Simulation summary

| formula | space group | theory | remark | result | experimental value |
|---|---|---|---|---|---|
| HfTiTc | I4mm | r²SCAN | the magnetic order is undecided | highest magnetic moment on any atom 0.52 Bohr magnetons; magnetisation μ_0M 0.25 T; modulus of the electron spin polarization P(E_F) 27 %; energy of the lowest non-ferromagnetic order relative to the ferromagnetic state 0.0 meV per magnetic atom | - |
| niobium tetratelluride | P4/mcc | optB86b-vdW | - | average volume per atom 29.4 A^3/atom | volume 27.67 Å³/atom (diffraction) |